Q: What does r²SCAN give for tetragonal BaSn2Zn2 in P4/nmm?
A: The bulk modulus B_0 is 50 GPa.

Q: What does r²SCAN give for tetragonal Au2Sc in I4/mmm (spin polarization neglected)?
A: The bulk modulus B_0 is 132 GPa.

Q: What does r²SCAN give for SrB8O7N4 in C2?
A: The bulk modulus B_0 is 82 GPa.

Task: estimate the r²SCAN result for tetragonal O3Sc2Sn2Th2 in I4/mmm.
Answer: bulk modulus B_0 105 GPa

Q: What does r²SCAN give for orthorhombic Ga2HfIr in Cmcm?
A: The bulk modulus B_0 is 167 GPa.

Q: What does r²SCAN give for cubic Eu3OTl in Pm-3m?
A: The bulk modulus B_0 is 50 GPa.

Q: What does r²SCAN give for tetragonal EuRhSi in I4_1md?
A: The bulk modulus B_0 is 94 GPa.

Task: estimate the r²SCAN result for hexagonal B2P2V2W in P6_3/mmc.
Answer: bulk modulus B_0 245 GPa

Q: What does r²SCAN give for hexagonal AlSc3 in P6_3/mmc?
A: The bulk modulus B_0 is 69 GPa.

Task: estimate the r2SCAN+rVV10 result for orthorhombic AsAuSiTe in I2_12_12_1.
Answer: bulk modulus B_0 68 GPa

Q: What does r²SCAN give for tetragonal Cr2La3N6 in I4/mmm (spin polarization neglected)?
A: The bulk modulus B_0 is 167 GPa.

Q: What does r²SCAN give for rhombohedral SnTa5W4 in R-3m?
A: The bulk modulus B_0 is 234 GPa.

Q: What does r2SCAN+rVV10 give for SrMg5Bi4 in P-3m1?
A: The bulk modulus B_0 is 40 GPa.

As measured, SrMnO3 (4-layer polytype, P63/mmc) has a bulk modulus of 115.6 GPa (powder, synchrotron XRD in diamond anvil cell).
Task: estimate the r²SCAN result for cubic perovskite strontium manganite.
Answer: bulk modulus B_0 193 GPa

Task: estimate the r²SCAN result for trigonal LiLuP2Zn in P3m1.
Answer: bulk modulus B_0 81 GPa

Task: estimate the r2SCAN+rVV10 result for Tl2CdSnSe4 in I-42m.
Answer: bulk modulus B_0 31 GPa